- Hf2TaNbSi2 in Pma2, 1 + 1 superlattice: r2SCAN computed E_g 0.00 eV
- CdCoNiIn in F-43m: PBEsol (remark: not the ground state) V/N 14.6 Å^3/atom
- HfRh2As2 in P-3m1: PET-OMat-S (machine-learned potential) c44 51.19 GPa, highest Γ-point phonon frequency of the simulation cell 245.1 cm^-1, Poisson's ratio ν_H in the Hill approximation 0.358, longitudinal sound speed in the polycrystalline material 4.482 km/s, v_t (polycrystal) 2.106 km/s, Debye temperature derived from elastic moduli 271.3 K
- Ga2BiSb in P-4m2, 2 + 2 superlattice: PBEsol V/N 30.1 Å^3/atom
- Mn4Co2SnSi in P-4m2, 1 + 1 superlattice: r2SCAN magnetization M 1.84 μ_B/atom
- SrInSnH in P3m1: HSE06 unit-cell parameter a 4.669 Å, cell parameter along the c axis 5.244 Å, D_calc 5.403 g/cm^3, mean distance to the closest neighbouring atom 2.341 Å, average distance from Sr to its 3 nearest neighbors 2.715 Å
- A15 triniobium aluminide: PBEsol computed E_g 0.00 eV [measured: band gap = 0 eV (a metal, no gap)]
- SnGeSi6 in P222_1, 2 + 2 superlattice: r2SCAN electron effective mass m* 0.29 m₀
- MoCr5AlGa in Pmm2, 1 + 1 superlattice: r2SCAN mean density of states in a window of roughly ±0.4 eV centred on E_F 0.637 states/eV per atom
- Po2Bi2S, nanosheet, two layers, parallel, Po over Bi: rev-vdW-DF2 valence band maximum below the vacuum level 5.01 eV
- Cr6SnGe in P-3m1, 2 + 2 superlattice: r2SCAN V/N 13.0 Å^3/atom
- wurtzite indium arsenide: r2SCAN c44 23.20 GPa, Poisson's ratio ν_H in the Hill approximation 0.288, H_V (empirical estimate) 4.293 GPa, longitudinal sound speed in the polycrystalline material 4.158 km/s, v_t (polycrystal) 2.268 km/s, Debye temperature derived from elastic moduli 246.6 K [measured: InAs (F-43m): Poisson's ratio = 0.282 (isotropic average of measured elastic constants), longitudinal speed of sound = 4.28 km/s, transverse speed of sound = 2.35 km/s, Debye temperature = 249 K (bulk value); InAs (sphalerite, F-43m): Vickers hardness = 3.3 GPa]